[DFT-PBEsol] Pb3ZrNb2O9 [Cm]: lowest q = 0 optical phonon frequency ν_opt (minus sign if imaginary) = 16.41 cm^-1
[SevenNet-l3i5 (machine-learned potential)] HfTa₃O₈ [Pmmm, no. 47]: modulus of rigidity (Hill average) = 68.54 GPa, Hill Young's modulus E_H = 187.8 GPa
[PBE+D3(BJ)] rocksalt InSe (remark: without LO-TO splitting): highest-frequency Γ mode without LO–TO splitting = 100 cm^-1; vs experiment: InSe (gamma (layered), R3m): highest zone-centre phonon 227 cm⁻¹ (Raman)
[MACE-MPA-0 (machine-learned potential)] CoNi₂Cu₂ [R3m, no. 160]: incompressibility = 169 GPa
[DFT-PBE] CdZn2O3 [P3m1]: formation enthalpy = -1.25 eV per atom
[HSE06@PBE] SrCaHfSnO₆ [F4̄3m, no. 216]: calculated E_g^dir = 5.624 eV
[PET-OMat-S (machine-learned potential)] BaAu₃Ga₄ [P4/mmm, no. 123]: stiffness matrix element C44 = 20.37 GPa, ν_H = 0.366, isotropic aggregate V_P = 3.012 km s⁻¹, polycrystalline shear wave velocity = 1.383 km s⁻¹, Debye characteristic temperature from elastic data = 164.6 K
[DFT (LDA)] TlLi₃H₈N₄ [I4̄, no. 82]: hole effective mass (harmonic mean over directions) = 2.666 mₑ
[PW91] ordered Cd₀.₅Hg₀.₅S [P4̄m2, no. 115] (remark: without LO-TO splitting): highest-frequency Γ mode without LO–TO splitting = 264 cm^-1
[DFT-PBE] Na2PtC2 [P-3m1]: volume per atom = 18.8 Å^3/atom
[DFT-r2SCAN] B2 CaCd [Pm-3m] (remark: doubtful: it includes the strain energy of another functional's geometry): formation enthalpy = -0.37 eV per atom
[DFT (LDA)] VWN₂Se₂ [P4/mmm, no. 123]: net magnetic moment μ = 0.02 μ_B/atom